DFT results

1. Nb2CIn MAX phase (P63/mmc): PBEsol mean atomic volume 15.5 A^3/atom
2. hawleyite (CdS): PBE mean atomic volume 26.1 A^3/atom [measured: volume 24.81 Å³/atom (diffraction)]
3. c-BP, +0.5% [111] uniaxial strain: TPSS mean atomic volume 11.8 A^3/atom [measured: unstrained BP (F-43m): volume 11.68 Å³/atom (diffraction)]
4. chalcopyrite GaCuTe$_{2}$: PBEsol mean atomic volume 26.8 A^3/atom
5. rock-salt InN: PBEsol mean atomic volume 12.6 A^3/atom [measured: InN (P63mc): volume 15.39 Å³/atom (diffraction)]
6. hexagonal-diamond Ge: r2SCAN mean atomic volume 22.9 A^3/atom [measured: Ge (Fd-3m): volume 22.63 Å³/atom (diffraction)]
7. IrNb (No. 51): SevenNet-0 (machine-learned potential) mean atomic volume 16.2 A^3/atom [measured: IrNb (P4/mmm): volume 15.65 Å³/atom (diffraction)]
8. ZnSiN2 (P3m1), +2% biaxial strain in the (0001) plane: PBEsol mean atomic volume 10.7 A^3/atom
9. OsO$_{2}$ (No. 136), at 5 GPa: PBE mean atomic volume 10.7 A^3/atom [measured: OsO2 (P42/mnm) at ambient pressure: volume 10.75 Å³/atom (diffraction)]
10. Al$_{2}$GaP$_{2}$As (No. 156): GFN1-xTB (tight binding) mean atomic volume 21.9 A^3/atom
11. ZnSr$_{2}$N$_{2}$ (No. 139), ε$_{biax}$ = +2.25% in the (001) plane: PBEsol mean atomic volume 19.3 A^3/atom [measured: unstrained ZnSr2N2 (I4/mmm): volume 19.24 Å³/atom (diffraction)]
12. Cu2O (Pn-3m), at 15 GPa: rigid-ion Morse (force field) mean atomic volume 11.8 A^3/atom [measured: Cu2O (Pn-3m) at ambient pressure: volume 12.97 Å³/atom (diffraction)]
13. fluorite-type SrCl2 (Fm-3m): PET-MAD-S 1.6 (machine-learned potential) mean atomic volume 28.4 A^3/atom [measured: volume 28.23 Å³/atom (diffraction)]
14. hexagonal GaInO$_{3}$, at 6 GPa: PET-MAD-S 1.6+D3(BJ) (machine-learned potential) mean atomic volume 11.1 A^3/atom [measured: GaInO3 (P63/mmc) at ambient pressure: volume 11.42 Å³/atom (diffraction)]
15. PtZrGe (No. 216), ε$_{biax}$ = -1% in the (111) plane: PBE mean atomic volume 19.6 A^3/atom [measured: unstrained PtZrGe (Pnma): volume 16.91 Å³/atom (295 K, diffraction)]
16. AlTi$_{2}$C MAX phase, ε$_{biax}$ = -1% in the (0001) plane: PBEsol mean atomic volume 13.4 A^3/atom
17. AgCuAl (F-43m): r2SCAN mean atomic volume 16.8 A^3/atom
18. TiSi$_{2}$C$_{3}$ (No. 156): LDA mean atomic volume 10.9 A^3/atom
19. In$_{2}$ScGaN$_{4}$ (No. 119): r2SCAN mean atomic volume 11.7 A^3/atom
20. α-Sn (Fd-3m), -1% biaxial strain in the (001) plane: PET-OMAD-S (machine-learned potential) mean atomic volume 34.5 A^3/atom [measured: unstrained Sn (Fd-3m): volume 34.19 Å³/atom (diffraction)]
21. CdHf$_{2}$ (No. 139): LDA mean atomic volume 20.2 A^3/atom
22. w-BN (P63mc), at 7.5 GPa: MACE-MPA-0 (machine-learned potential) mean atomic volume 5.8 A^3/atom [measured: BN (F-43m) at ambient pressure: volume 5.91 Å³/atom (diffraction)]
23. B2 CoAl (Pm-3m), at 3 GPa: LDA mean atomic volume 10.7 A^3/atom
24. Cu$_{2}$La (No. 191), at 7.5 GPa: r2SCAN mean atomic volume 18.8 A^3/atom [measured: Cu2La (P6/mmm) at ambient pressure: volume 20.76 Å³/atom (diffraction)]
25. GaBPSb (No. 156), at 3 GPa: PBEsol mean atomic volume 18.4 A^3/atom
26. L10 CuAu: PBEsol+D3(BJ) mean atomic volume 13.7 A^3/atom [measured: volume 14.39 Å³/atom (diffraction)]
27. InAl2P3 (P3m1): PBEsol mean atomic volume 22.0 A^3/atom
28. AlGa$_{2}$N$_{3}$ (No. 164): MACE-MPA-0 (machine-learned potential) mean atomic volume 9.3 A^3/atom
29. rock-salt BaS (Fm-3m), +0.75% biaxial strain in the (111) plane: PET-OMat-S+D3(BJ) (machine-learned potential) mean atomic volume 32.8 A^3/atom [measured: unstrained BaS (Fm-3m): volume 32.58 Å³/atom (diffraction)]
30. cubic SrF2 (Fm-3m): PBE+D3 mean atomic volume 16.8 A^3/atom [measured: volume 16.26 Å³/atom (diffraction)]
31. L12 Cu$_{3}$Pt, +2.4% [001] uniaxial strain: PET-OMat-S (machine-learned potential) mean atomic volume 12.9 A^3/atom
32. AuPd2In (P3m1): PBEsol mean atomic volume 16.8 A^3/atom